First-principles data

compound  space group  functional  volume [A^3/atom]  measured
tetragonal AlNbRu2  P4/mmm  MACE-MPA-0 (machine-learned potential)  14.9  AlNbRu2 (Fm-3m): volume = 14.43 Å³/atom (diffraction)